Simulation summary

* silicon(IV) oxide (SiO2) (Fddd, No. 70), +3.6% [001] uniaxial strain: HSE06@PBE computed lowest direct band-gap energy E_dir 7.434 eV [experiment: unstrained SiO2 (P42/mnm): optical gap 8.75 eV (single crystal, 290 K, optical absorption threshold)]
* Ni6GaAl (P4/mmm, No. 123): GGA-PBEsol lattice constant a 3.523 Å, c lattice constant 7.051 Å, ρ 8.516 g cm⁻³, mean nearest-neighbour (NN) spacing 2.490 Å, minimum distance from Al to its nearest neighbors 2.489 Å, longest Al bond length in the first coordination shell 2.491 Å
* ferroelectric LiTaO3 (R3c), +3.6% biaxial strain in the (0001) plane: GGA-PBE cell volume per atom 11.4 Å^3/atom [experiment: unstrained LiTaO3 (R3c): volume 10.56 Å³/atom (diffraction)]
* TlSe-type thallium indium telluride, shear strain of +3% between the [100] and [001] directions: PET-OMAD-S (machine-learned potential) strain energy per atom 1.173 meV/atom, σ_shear 0.389 GPa